First-principles data

We ran r2SCAN+rVV10 on the neutral Ge vacancy (VGe) in GeSiTe₃ (P-1, no. 2) and found that its change of the net moment by a vacancy is 0.00 μB.

When V₄AlC₃ MAX phase (P6₃/mmc, no. 194) is calculated with DFT (r2SCAN), the formation energy is -0.61 eV per atom.

When Y₃HfGa₁₂ (P4/mmm, no. 123) is calculated with DFT (r2SCAN), the bulk modulus is 79 GPa.

When the (110) surface of CaB4 (P4/mbm) is calculated with r2SCAN+rVV10, the surface energy is 2.40 J/m².

When GaSnO₂ (R-3m, no. 166) is calculated with r2SCAN, from the elastic constants, the longitudinal sound speed of a polycrystal is 5.74 km/s, the shear sound speed of a polycrystal is 2.98 km/s and the Debye temperature from the elastic constants is 405 K.

When Ti₃V₃Ge₅ (C2/m, no. 12) is calculated with DFT (r2SCAN), the bulk modulus is 150 GPa.

We ran DFT (r2SCAN) on SrGa₂Te₄ (Cccm, no. 66) and found that its volume is 33.8 Å³ per atom. In the lab, it shows a volume of 32.54 Å³/atom (diffraction).

We ran DFT (r2SCAN) on the (110) ZrGa₂ surface (Cmmm, no. 65) and found that its surface energy is 1.59 J/m².

We ran DFT (r2SCAN) on the (10-14) Hf₄BN₂ surface (R-3m, no. 166) and found that its surface energy is 2.25 J/m².

We ran DFT (r2SCAN) on Ti₃Ta₂C₄ (P-3m1, no. 164) and found that its formation energy is -0.91 eV per atom.

We ran DFT (r2SCAN) on the (10-11) SrLaPt₈B₂ surface (P6/mmm, no. 191) and found that its surface energy is 1.52 J/m².

When Cu₂GeTeS₂ (Imm2, no. 44) is calculated with r2SCAN+rVV10, the net magnetic moment is 0.00 μB per atom.

When YMnIr (Imma, no. 74) is calculated with r2SCAN+rVV10, the volume is 17.7 Å³ per atom.

When Ba₂Ni₂Hg (Cmmm, no. 65) is calculated with DFT (r2SCAN), the bulk modulus is 25 GPa.

When the (11-21) W₅N₆ surface (P6₃/mcm, no. 193) is calculated with DFT (r2SCAN), the work function is 4.72 eV.

When Rh4Al13 (C2/m) is calculated with DFT (r2SCAN), the net magnetic moment is 0.00 μB per atom.